## indium gallium aluminum oxide (InGa2AlO6) (R3, no. 146), +0.5% (0001) biaxial strain
MACE-MPA-0 (machine-learned potential) results
volume: 10.5 Å³/atom

## Ge2 Hf1 Ni3 Si2 (Pm, no. 6), at 3 GPa
MACE-MPA-0 (machine-learned potential) results
volume: 14.4 Å³/atom

## Mg2 O6 Si1 Ti1 (Cm, no. 8)
SevenNet-l3i5 (machine-learned potential) results
volume: 11.3 Å³/atom

## zirconium titanium nitride (ZrTiN2) (P4/mmm, no. 123), -2.4% (001) biaxial strain
LAK results
volume: 10.8 Å³/atom

## B1 Ga3 Sb4 (R3m, no. 160)
DFT (LDA) results
volume: 25.2 Å³/atom

## lanthanum titanium aluminum oxide (La3Ti2AlO9) (P4/mmm, no. 123)
DFT-PBEsol results
volume: 11.5 Å³/atom

## lead magnesium tin telluride (Pb4MgSnTe6) (P-3m1, no. 164)
MACE-MPA-0 (machine-learned potential) results
volume: 33.5 Å³/atom

## YbMn2Sb2 (P-3m1)
PET-OMat-S (machine-learned potential) results
volume: 23.7 Å³/atom
experiment: volume = 26.35 Å³/atom (diffraction)

## PdNi3Ge4 (Pm), -2.4% uniaxial strain along [100]
revPBE results
volume: 14.8 Å³/atom

## C1 Ca2 La1 P1 (P4mm, no. 99), -0.75% (001) biaxial strain
PET-OMAD-S (machine-learned potential) results
volume: 24.4 Å³/atom

## GeSi3 (R3m), -1.2% biaxial strain in the (0001) plane
DFT-PBEsol results
volume: 20.4 Å³/atom

## sodium copper oxide (NaCuO) (P4/mmm, no. 123)
PBE+D3 results
volume: 14.8 Å³/atom
experiment: NaCuO (I4/m): volume = 15.31 Å³/atom (diffraction)

## lithium hexafluoroarsenate (R-3, no. 148)
DFT-r2SCAN results
remark: doubtful: two programs disagree under PBEsol
volume: 11.2 Å³/atom

## Mg6 O8 Si1 (P6_3mc, no. 186)
DFT-PBE results
volume: 14.8 Å³/atom

## GeSi11 (Cm)
Tersoff (force field) results
volume: 20.2 Å³/atom

## calcium bromide chloride (P2/m, no. 10)
MACE-MPA-0 (machine-learned potential) results
volume: 31.7 Å³/atom